Q: What does DFT-HSE06 give for cubic double perovskite TaScBa$_2$O$_6$?
A: The mass density is 7.131 g/cm^3, the average nearest-neighbor distance is 2.189 Å, the length of lattice vector a is 8.221 Å and the avg. NN distance at the Sc site (6 neighbors) is 2.117 Å.
Measurements on it find a = 8.231 Å (X-ray powder diffraction).

Task: estimate the DFT-PBEsol result for Au4CuIn in P3m1.
Answer: mass density 15.78 g/cm^3 and length of lattice vector a 2.946 Å

Task: estimate the DFT-HSE06 result for Ga$_2$InAl$_3$As$_2$P$_4$ in C2.
Answer: mass density 3.822 g/cm^3, average nearest-neighbor distance 2.404 Å, length of lattice vector a 5.605 Å, length of lattice vector b 16.85 Å, c-axis length 5.604 Å and angle β between the conventional lattice vectors a and c 90.13 degrees

Task: estimate the DFT-PBEsol result for BiRbTe$_2$ in R$\bar{3}$m.
Answer: mass density 6.036 g/cm^3, average nearest-neighbor distance 3.263 Å, length of lattice vector a 4.538 Å, c-axis length 25.43 Å and avg. NN distance at the Te site (3 neighbors) 3.142 Å

Task: estimate the DFT-r2SCAN result for ordered RbLiSe$_{0.5}$Te$_{0.5}$ in P4mm.
Answer: mass density 3.667 g/cm^3, average nearest-neighbor distance 3.015 Å, length of lattice vector a 4.781 Å, c-axis length 7.751 Å and mean first-shell distance at the Rb site 3.711 Å

Q: What does DFT-r2SCAN give for Ga$_2$Sb in P6$_3$/mmc?
A: The mass density is 6.594 g/cm^3, the average nearest-neighbor distance is 2.937 Å, the length of lattice vector a is 4.994 Å, the c-axis length is 6.090 Å and the mean bond length at the Ga site for 11-fold coordination is 3.170 Å.

Q: What does DFT-HSE06 give for Li$_3$F$_2$Cl in P$\bar{3}$m1?
A: The mass density is 2.397 g/cm^3, the average nearest-neighbor distance is 2.178 Å, the length of lattice vector a is 3.153 Å, the c-axis length is 7.584 Å and the avg. NN distance at the Li site (6 neighbors) is 2.223 Å.

Task: estimate the DFT-r2SCAN result for MgSrTe$_2$ in R$\bar{3}$m.
Answer: mass density 4.807 g/cm^3, average nearest-neighbor distance 3.103 Å, length of lattice vector a 4.464 Å, c-axis length 22.04 Å and avg. NN distance at the Mg site (6 neighbors) 3.035 Å

Q: What does DFT-r2SCAN give for Zr$_2$HfGeO$_8$ in Cmm2?
A: The mass density is 6.548 g/cm^3, the average nearest-neighbor distance is 1.985 Å, the length of lattice vector a is 6.700 Å, the length of lattice vector b is 6.715 Å, the c-axis length is 6.330 Å and the avg. NN distance at the Zr site (6 neighbors) is 2.101 Å.

Task: estimate the DFT-r2SCAN result for ZnBe$_4$Se$_5$ in I$\bar{4}$m2.
Answer: mass density 4.517 g/cm^3, average nearest-neighbor distance 2.263 Å, length of lattice vector a 3.712 Å, c-axis length 26.49 Å and avg. NN distance at the Be site (4 neighbors) 2.249 Å

Q: What does DFT-r2SCAN give for InTl$_4$Br$_3$I$_2$ in C2/m?
A: The mass density is 5.948 g/cm^3, the average nearest-neighbor distance is 3.285 Å, the length of lattice vector a is 17.15 Å, the length of lattice vector b is 4.709 Å, the c-axis length is 12.22 Å and the angle β between the conventional lattice vectors a and c is 126.2 degrees.

Q: What does DFT-r2SCAN give for RhLiO$_2$ in R3m?
A: The mass density is 5.967 g/cm^3, the average nearest-neighbor distance is 2.079 Å, the length of lattice vector a is 3.022 Å, the c-axis length is 14.97 Å and the avg. NN distance at the Li site (7 neighbors) is 2.294 Å.

Q: What does DFT-r2SCAN give for silver telluride in P2$_1$2$_1$2$_1$?
A: The mass density is 8.159 g/cm^3, the average nearest-neighbor distance is 2.808 Å, the length of lattice vector a is 4.533 Å, the length of lattice vector b is 7.561 Å, the c-axis length is 8.155 Å and the avg. NN distance at the Te site (7 neighbors) is 2.969 Å.
As measured, Ag2Te (hessite, monoclinic, P21/c) has a density of 8.4 g/cm³ (specific gravity of mineral).

Task: estimate the DFT-r2SCAN result for PbCoNb in F$\bar{4}$3m.
Answer: mass density 10.95 g/cm^3, average nearest-neighbor distance 2.606 Å, length of lattice vector a 6.017 Å and avg. NN distance at the Co site (8 neighbors) 2.606 Å

Q: What does DFT-r2SCAN give for La$_6$SbAs$_2$Te$_3$ in C2/m?
A: The mass density is 6.268 g/cm^3, the average nearest-neighbor distance is 3.153 Å, the length of lattice vector a is 14.31 Å, the length of lattice vector b is 6.411 Å, the c-axis length is 9.055 Å and the angle β between the conventional lattice vectors a and c is 108.4 degrees.

Q: What does DFT-r2SCAN give for GaLa$_2$Si$_2$Ge in P$\bar{6}$m2?
A: The mass density is 5.808 g/cm^3, the average nearest-neighbor distance is 2.709 Å, the length of lattice vector a is 4.231 Å, the c-axis length is 8.784 Å and the avg. NN distance at the Si site (3 neighbors) is 2.443 Å.

Q: What does DFT-PBEsol give for CuHf$_2$ in P4/mmm?
A: The mass density is 12.93 g/cm^3, the average nearest-neighbor distance is 2.829 Å, the length of lattice vector a is 3.133 Å, the c-axis length is 11.01 Å and the avg. NN distance at the Cu site (8 neighbors) is 2.784 Å.

Q: What does DFT-r2SCAN give for ZrHfNiSi3 in Amm2?
A: The mass density is 7.035 g/cm^3, the average nearest-neighbor distance is 2.543 Å, the length of lattice vector a is 3.651 Å, the length of lattice vector b is 3.746 Å, the c-axis length is 14.24 Å and the avg. NN distance at the Hf site (10 neighbors) is 2.738 Å.

Task: estimate the DFT-r2SCAN result for Zr$_2$S in P$\bar{3}$m1.
Answer: mass density 5.842 g/cm^3 and length of lattice vector a 3.527 Å

Q: What does DFT-r2SCAN give for Ti3Nb3Si4 in Amm2?
A: The mass density is 5.732 g/cm^3, the average nearest-neighbor distance is 2.509 Å, the length of lattice vector a is 3.448 Å, the length of lattice vector b is 9.460 Å, the c-axis length is 9.496 Å and the mean first-shell distance at the Nb site is 2.649 Å.

Task: estimate the DFT-r2SCAN result for L21 GaFe$_2$Mn (remark: not the ground state).
Answer: mass density 7.907 g/cm^3, average nearest-neighbor distance 2.526 Å, length of lattice vector a 5.834 Å and avg. NN distance at the Fe site (8 neighbors) 2.526 Å

Task: estimate the DFT-r2SCAN result for SnP$_2$ in Pa$\bar{3}$.
Answer: mass density 4.745 g/cm^3, average nearest-neighbor distance 2.323 Å, length of lattice vector a 6.324 Å and mean shortest distance from P to any other atom 2.140 Å

Task: estimate the DFT-PBEsol result for Mg$_3$Pd$_2$Sc$_3$Si in P$\bar{6}$2m.
Answer: mass density 4.411 g/cm^3, average nearest-neighbor distance 2.744 Å, length of lattice vector a 7.361 Å, c-axis length 3.600 Å and avg. NN distance at the Mg site (4 neighbors) 2.696 Å

Task: estimate the DFT-r2SCAN result for Ga$_2$AgSbTe$_2$ in I$\bar{4}$m2.
Answer: mass density 5.722 g/cm^3, average nearest-neighbor distance 2.678 Å, length of lattice vector a 4.345 Å, c-axis length 19.19 Å and avg. NN distance at the Sb site (4 neighbors) 2.649 Å

Q: What does DFT-r2SCAN give for SnZnNa$_2$Se$_3$S in Cm?
A: The mass density is 3.760 g/cm^3, the average nearest-neighbor distance is 2.508 Å, the length of lattice vector a is 7.974 Å, the length of lattice vector b is 8.092 Å, the c-axis length is 7.882 Å and the angle β between the conventional lattice vectors a and c is 119.9 degrees.

Task: estimate the DFT-r2SCAN result for W$_2$Ti in Fd$\bar{3}$m.
Answer: mass density 13.40 g/cm^3, average nearest-neighbor distance 2.782 Å, length of lattice vector a 7.440 Å and minimum pair distance r$_{min}$ around W sites 2.630 Å

Task: estimate the DFT-r2SCAN result for AlCd$_2$ in Cmmm.
Answer: mass density 6.892 g/cm^3, average nearest-neighbor distance 2.998 Å, length of lattice vector a 4.291 Å, length of lattice vector b 12.97 Å, c-axis length 4.360 Å and avg. NN distance at the Cd site (12 neighbors) 3.064 Å

Task: estimate the DFT-r2SCAN result for Ru$_3$Sb$_2$ in P$\bar{3}$m1.
Answer: mass density 10.20 g/cm^3, average nearest-neighbor distance 2.600 Å, length of lattice vector a 4.310 Å, c-axis length 5.529 Å and avg. NN distance at the Sb site (7 neighbors) 2.647 Å

Q: What does DFT-r2SCAN give for Pt$_3$HfMg$_2$ in P4/mmm?
A: The mass density is 13.52 g/cm^3, the average nearest-neighbor distance is 2.776 Å, the length of lattice vector a is 3.357 Å, the c-axis length is 8.853 Å and the avg. NN distance at the Hf site (12 neighbors) is 2.931 Å.

Q: What does DFT-r2SCAN give for Cu$_3$Hf$_2$Sc in P4/mmm?
A: The mass density is 9.750 g/cm^3, the average nearest-neighbor distance is 2.776 Å, the length of lattice vector a is 3.207 Å, the c-axis length is 9.814 Å and the avg. NN distance at the Cu site (14 neighbors) is 2.981 Å.

Q: What does DFT-r2SCAN give for Pt$_3$Ge in I4/mcm?
A: The mass density is 17.88 g/cm^3, the average nearest-neighbor distance is 2.563 Å, the length of lattice vector a is 5.532 Å, the c-axis length is 7.986 Å and the mean first-shell distance at the Pt site is 2.832 Å.

Task: estimate the DFT-r2SCAN result for ordered Hg$_{0.2}$Cd$_{0.6}$Zn$_{0.2}$Te in R3m.
Answer: mass density 6.071 g/cm^3, average nearest-neighbor distance 2.782 Å, length of lattice vector a 4.574 Å, c-axis length 56.20 Å and avg. NN distance at the Hg site (4 neighbors) 2.829 Å